Simulation summary

| Crystal | Space group | experiment | Functional | V/N [A^3/atom] |
|---|---|---|---|---|
| alpha-KNO₃ | - | volume 15.96 Å³/atom (298 K, diffraction) | r2SCAN meta-GGA | 15.5 |
| RbBaBeF₅ | P3m1 | - | r2SCAN meta-GGA | 16.2 |
| CuMgGaTe₃ | C222₁ | - | HSE06 hybrid DFT | 29.6 |
| Ta₃C₂ | R-3m | - | r2SCAN meta-GGA | 12.7 |
| NaRu2P2 | I4/mmm | - | r2SCAN meta-GGA | 15.5 |
| NdOs₄B₄ | P4₂/n | volume 12.71 Å³/atom (diffraction) | r²SCAN+rVV10 | 12.7 |
| Pb₂ScSbO₆ | R3 | - | HSE06 hybrid DFT | 19.1 |
| ScZr₃S₆ | C2/m | - | r2SCAN meta-GGA | 20.7 |
| YOs2Si2 | I4/mmm | - | r²SCAN+rVV10 | 16.6 |
| ZnGaAsTe | Cc | - | r²SCAN+rVV10 | 25.3 |
| NaBF4 | I-42m | NaBF4 (Cmcm): volume 12.11 Å³/atom (diffraction) | r2SCAN meta-GGA | 11.5 |
| HoPd₅Ge | P4/mmm | - | r2SCAN meta-GGA | 16.6 |
| CrSeCl | Pmmn | - | r²SCAN+rVV10 | 21.4 |
| BaZnOTe | R3m | - | r2SCAN meta-GGA | 26.0 |
| NiPdAs₄ | P2₁/c | - | r²SCAN+rVV10 | 16.9 |
| Th₅SiSb₃ | P6₃/mcm | - | r²SCAN+rVV10 | 28.1 |